crystal & symmetry & system & expt. & theory & remark & static permittivity \\
\hline
Fr2AgAuS2 & C2/m & - & - & r2SCAN+D3(BJ) & - & 7 \\
BaAcGaO$_{4}$ & I4mm, #107 & - & - & r2SCAN & - & 25 \\
BaCu$_{2}$O$_{2}$ & I4$_{1}$/amd, #141 & - & - & r2SCAN+D3(BJ) & - & 14 \\
SrPdH$_{4}$ & Immm, #71 & strained +4.5% in shear between [001] and [100] & - & PBEsol & - & 12 \\
LaAgMo$_{2}$O$_{8}$ & I$\bar{4}$, #82 & (001) biaxial strain, ε = +3% & - & r2SCAN & - & 15 \\
KH$_{2}$N & P2$_{1}$/m, #11 & - & - & r2SCAN & - & 11 \\
Ba$_{2}$SrMg$_{6}$N$_{6}$ & P$\bar{3}$1m, #162 & - & - & PBEsol & - & 26 \\
MgZn$_{2}$STe$_{2}$ & Imm2, #44 & - & - & PBEsol & doubtful & 10 \\
scheelite-type NaBiW$_{2}$O$_{8}$ & I$\bar{4}$, #82 & - & Na0.5Bi0.5WO4 (tetragonal scheelite, I41/a): static permittivity 25.7 (ceramic, TE01delta dielectric resonator) & PBEsol & - & 26 \\
K$_{3}$TeO$_{3}$F$_{3}$ & R3, #146 & - & - & r2SCAN & - & 7 \\
zinc-blende GaN & - & - & static permittivity 9.3 (zincblende) & r2SCAN & - & 10 \\
SrZn$_{2}$F$_{6}$ & C2/m, #12 & (001) biaxial strain, ε = +2.4% & - & r2SCAN & - & 8 \\